First-principles data

| Formula | Space group | System | expt. | Method | Remark | Result |
|---|---|---|---|---|---|---|
| MoO3 | - | ultrathin sheet, in-plane ε_xx = ε_yy = +2.4% | - | HSE06@PBE | - | calculated E_g (direct) 4.564 eV |
| GaSe | - | ultrathin sheet | - | PBE0@PBE | - | calculated band gap E_g 3.48 eV |
| SrLa3As3S | P-6m2, no. 187 | - | - | GGA-PBEsol | - | E_form -1.36 eV per atom |
| Al3Ta3N8 | R-3m, no. 166 | - | - | PET-OMAD-S (machine-learned potential) | - | V/N 10.8 Å³/atom |
| WTaSe2Te2 | P-6m2, no. 187 | +1.6% axial strain in the [1-100] direction | - | rev-vdW-DF2 | - | a-axis length 3.532 angstrom; c lattice constant 13.45 angstrom; density ρ 8.978 g/cm³; average nearest-neighbor distance 2.675 angstrom; shortest Se–neighbor distance in the first coordination shell 2.615 angstrom; longest Se bond length in the first coordination shell 2.628 angstrom |
| Ga3AlO6 | Cm, no. 8 | biaxial ε_∥ = +2%, (001) plane | - | GGA-PBE | doubtful | hole eff. mass (directional harmonic avg.) 0.912 m_0 |
| HfSnO4 | Cmmm, no. 65 | biaxial ε_∥ = +0.8%, (100) plane | - | PET-OMat-S (machine-learned potential) | - | strain-induced change in total energy 2.452 meV per atom; half-trace of the in-plane stress tensor (compression negative) 3.801 GPa |
| Li2CuAs | Fm-3m, no. 225 | - | - | vdW-DF-cx | - | lowest ω_opt(Γ) (< 0 if imaginary) 54.59 1/cm |
| chalcopyrite LiInTe2 | I-42d | - | - | GGA-PBE | - | V/N 34.1 Å³/atom |
| Au2AgSn3 | R-3c, no. 167 | - | - | GGA-PBEsol | - | lowest ω_opt(Γ) (< 0 if imaginary) 37.73 1/cm |
| NASICON-type RbSn2P3O12 | - | +0.8% axial strain in the [0001] direction | - | GGA-PBEsol | - | electron effective mass m* 0.52 m_0 |
| HfZrS4 | I-4m2 | - | - | GGA-PBEsol | - | density ρ 4.843 g/cm³; average nearest-neighbor distance 2.508 angstrom; a-axis length 5.021 angstrom; c lattice constant 10.83 angstrom; average of the 3 shortest interatomic distances from the S site 2.517 angstrom |
| Cu2GaInO4 | P-3m1, no. 164 | - | - | MS2 | doubtful: it includes the strain energy of another functional's geometry | E_form -1.17 eV per atom |
| GaB3As2Sb2 | P3m1, no. 156 | -1.6% axial strain in the [0001] direction | - | SevenNet-l3i5 (machine-learned potential) | - | strain-induced change in total energy 2.506 meV per atom; axial stress under uniaxial loading (tensile positive) -2.793 GPa |
| MoSe2 | - | ultrathin sheet, in-plane ε_xx = ε_yy = +1% | - | r²SCAN | - | EA 4.20 eV |
| GaAlPSb | Pmm2, no. 25 | - | - | GGA-PBEsol | without LO-TO splitting | highest-frequency Γ mode without LO–TO splitting 396 1/cm |
| Y4GaN5 | R-3m, no. 166 | - | - | MACE-MPA-0 (machine-learned potential) | - | Hill shear modulus 65.87 GPa; Young's modulus E in the Hill approximation 173.1 GPa; c11 268.0 GPa; c12 114.2 GPa; c13 81.56 GPa; c33 302.1 GPa |
| Al2SeS | P-6m2, no. 187 | biaxial ε_∥ = +1.6%, (0001) plane | - | PBE+D3(BJ) | - | calculated band gap E_g 1.11 eV |
| In3GaSe4 | Cm, no. 8 | +3.6% axial strain in the [010] direction | - | RPBE | - | calculated band gap E_g 0.17 eV |
| Fe5Co2Pt2Ni | P4/mmm, no. 123 | - | - | GGA-PBEsol | - | E_form -0.06 eV per atom |
| ScAg2Cd | Fm-3m, no. 225 | - | - | revTPSS | - | V/N 18.5 Å³/atom |
| CdZnTe2 | P3m1, no. 156 | uniaxially strained by +1.6% along [1-100], zero transverse strain | - | GGA-PBEsol | - | hole eff. mass (directional harmonic avg.) 0.175 m_0; strain-induced change in total energy 1.404 meV per atom; axial stress under uniaxial loading (tensile positive) 1.052 GPa |
| Pb2ZrNbO6 | P4mm, no. 99 | - | - | GGA-PBEsol | - | V/N 14.2 Å³/atom |
| marcasite-type FeSe2 | Pnnm | +2% biaxial strain in the (010) plane | - | WC | - | lowest ω_opt(Γ) (< 0 if imaginary) 146.0 1/cm |
| HfSnSe4 | - | sheet, on the lattice of HfSnS4 | - | r²SCAN | - | lowest ω_opt(Γ) (< 0 if imaginary) 43.19 1/cm |
| Mo4Se7Te | Pm, no. 6 | - | - | SevenNet-0+D3(BJ) (machine-learned potential) | - | Hill shear modulus 16.77 GPa; Young's modulus E in the Hill approximation 45.87 GPa; Poisson's ratio (Hill) 0.367 |
| CdZn3S2Te2 | Cmm2, no. 35 | +1% axial strain in the [001] direction | - | GGA-PBE | - | electron effective mass m* 0.09 m_0 |
| Ba2FeNbO6 | Pmm2, no. 25 | - | - | PET-OMat-S (machine-learned potential) | without LO-TO splitting | highest-frequency Γ mode without LO–TO splitting 662 1/cm |
| rock salt HfN | Fm-3m, no. 225 | - | volume 11.53 Å³/atom (diffraction) | GGA-PBEsol | - | V/N 11.4 Å³/atom |
| Mn2CoCuSb2 | P-4m2, no. 115 | - | - | revPBE | - | density of states within about 0.2 eV of the Fermi energy 0.271 states/eV per atom; spin polarization near E_F 96.89 %; largest local spin magnetic moment μ_spin 3.671 μB |
| 2H-WSSe | - | - | - | PBE+D3(BJ) | - | V/N 18.6 Å³/atom |
| In3GaTe2Se2 | P3m1, no. 156 | +1.6% biaxial strain in (0001), no Poisson relaxation | - | PBE+D3(BJ) | - | strain-induced change in total energy 3.361 meV per atom; half-trace of the in-plane stress tensor (compression negative) 1.140 GPa |